{"formula": "rubidium potassium vanadium fluoride Rb2KVF7", "sg": "P4/mbm, tetragonal", "xc": "r²SCAN", "largest local spin magnetic moment μ_spin [μB]": 0.960}
{"formula": "cubic CrLaO3", "case": "at the lattice parameters of LaVO3", "xc": "r²SCAN", "largest local spin magnetic moment μ_spin [μB]": 2.712, "experiment": "unstrained CrLaO3 (perovskite, Pnma): ordered moment 2.8 μB (for Cr)"}
{"formula": "Al2CoO4 spinel", "case": "(001) plane strained biaxially by +3.6%", "xc": "PBE+U", "largest local spin magnetic moment μ_spin [μB]": 2.732, "experiment": "unstrained Al2CoO4 (spinel, Fd-3m): ordered moment 2.4 μB (powder, for Co, 1.6 K, zero-field 59Co NMR with measured hyperfine coupling)"}
{"formula": "strontium ruthenium titanium oxide Sr2RuTiO6", "sg": "P4/mmm, tetragonal", "xc": "GGA-PBE", "remark": "doubtful", "largest local spin magnetic moment μ_spin [μB]": 0.483}
{"formula": "GeCr2O4", "sg": "I2_12_12_1, orthorhombic", "xc": "r²SCAN", "largest local spin magnetic moment μ_spin [μB]": 3.690}
{"formula": "titanium vanadium oxide TiVO4", "sg": "Cm, monoclinic", "case": "(010) in-plane biaxial strain of +2.4%, no out-of-plane cell relaxation", "xc": "GGA-PBE", "largest local spin magnetic moment μ_spin [μB]": 0.732, "mean in-plane stress σ∥ (positive = tensile) [GPa]": 8.025}
{"formula": "rubidium chromium bromide Rb3CrBr6", "sg": "I4/mmm, tetragonal", "case": "P = 8 GPa", "xc": "r²SCAN", "largest local spin magnetic moment μ_spin [μB]": 2.876}
{"formula": "nickel bromide NiBr2", "sg": "R-3m, rhombohedral", "xc": "DFT-LDA", "largest local spin magnetic moment μ_spin [μB]": 1.336, "experiment": "ordered moment 2 μB (CdCl2 type, for Ni)"}
{"formula": "H2FeO2", "case": "two-dimensional (2D) nanosheet", "xc": "DFT-LDA", "largest local spin magnetic moment μ_spin [μB]": 3.580}
{"formula": "Pb2FeSbO6", "sg": "P4/mmm, tetragonal", "case": "P = 4 GPa", "xc": "HSE", "largest local spin magnetic moment μ_spin [μB]": 4.244}
{"formula": "La2RuAlO6", "sg": "I4/m", "xc": "HSE03", "remark": "doubtful: the run may have ended in a false, metastable or unconverged electronic or spin state", "largest local spin magnetic moment μ_spin [μB]": 0.608}
{"formula": "europium ruthenium rhodium silicide Eu4RuRh6Si6", "sg": "Im-3m, cubic", "xc": "PBE+U", "largest local spin magnetic moment μ_spin [μB]": 6.620}
{"formula": "manganese bromide MnBr2", "sg": "C2/m, monoclinic", "xc": "DFT-LDA", "largest local spin magnetic moment μ_spin [μB]": 4.691, "experiment": "MnBr2 (trigonal, P-3m1): ordered moment 5 μB (for Mn, 1.35 K)"}
{"formula": "Mn2STe", "sg": "P-6m2, hexagonal", "case": "under +3.6% shear between [11-20] and [0001]", "xc": "r2SCAN+rVV10", "largest local spin magnetic moment μ_spin [μB]": 4.202}
{"formula": "Rb2MnSe2", "sg": "Ibam", "case": "+5.4% shear strain between [010] and [100]", "xc": "PBEsol+U", "largest local spin magnetic moment μ_spin [μB]": 4.521}
{"formula": "magnesium cadmium manganese sulfide MgCd2MnS4", "sg": "Pm, monoclinic", "case": "under +3.6% shear between [100] and [001]", "xc": "HSE", "largest local spin magnetic moment μ_spin [μB]": 4.461}
{"formula": "Sr2FeSn2O7", "sg": "P-421m", "xc": "PBE+U", "largest local spin magnetic moment μ_spin [μB]": 3.710}
{"formula": "GdLaPt4", "sg": "F-43m", "xc": "r²SCAN", "largest local spin magnetic moment μ_spin [μB]": 6.809}
{"formula": "tungsten titanium oxide WTi3O8", "sg": "Cmmm, orthorhombic", "xc": "GGA-PBE", "largest local spin magnetic moment μ_spin [μB]": 0.143}
{"formula": "lanthanum titanium aluminum oxide La3TiAl2O9", "sg": "P4/mmm, tetragonal", "xc": "LAK", "remark": "doubtful", "largest local spin magnetic moment μ_spin [μB]": 0.658}
{"formula": "BaLa2FeO6", "sg": "R-3", "xc": "GGA-PBEsol", "largest local spin magnetic moment μ_spin [μB]": 1.761}
{"formula": "Zr10CrSb5", "sg": "I422", "xc": "GGA-PBE", "largest local spin magnetic moment μ_spin [μB]": 1.070}
{"formula": "cobalt bismuth vanadium oxide CoBiVO5", "sg": "P-1, triclinic", "xc": "r²SCAN", "largest local spin magnetic moment μ_spin [μB]": 2.680}
{"formula": "Ruddlesden-Popper Ni2K3F7", "xc": "PBE+U", "largest local spin magnetic moment μ_spin [μB]": 1.820}